With LDA, we obtain for TiTe3 [P21/m] (at 8 GPa) an electronic DOS in a window of about ±0.2 eV centered on the Fermi energy of 0.403 states/eV per atom. Calculations on InAl₃N₃P [Pm, no. 6] with r2SCAN yield a formation energy of -0.90 eV/atom. Calculations on BaSrZr₂O₆ [R3, no. 146] with r²SCAN+D3(BJ) yield a total (electronic + ionic) dielectric constant of 13.9. Calculations on LaCuGe₂Si [I4mm, no. 107] with MACE-MPA-0 (machine-learned potential) yield a C44 of 43.81 GPa, a ν_H of 0.356, a longitudinal acoustic velocity (polycrystalline average) of 4.196 km s⁻¹, an isotropic aggregate V_S of 1.982 km s⁻¹ and an elastic Debye temperature θ_D of 247.1 K. With PBEsol, we obtain for CdHg₂SeTe₂ [I-4m2, no. 119] an incompressibility of 44 GPa. With r2SCAN, we obtain for HgCdC₄N₄S₄ [I-4, no. 82] (under uniaxial strain of +3% in the [100] direction, other dimensions fixed) a theoretical minimum direct band gap of 2.935 eV. Experimentally, unstrained HgCdC4N4S4 (I-4) has a band gap of 3.27 eV. Calculations on NiCo5 [P2/m] (on the lattice of NiCu5) with HSE06 yield a magnetic moment per atom of 1.83 μB/atom. With HSE06, we obtain for Ca₃Ag₂Ge [P4/mmm, no. 123] a formation energy of -0.36 eV/atom.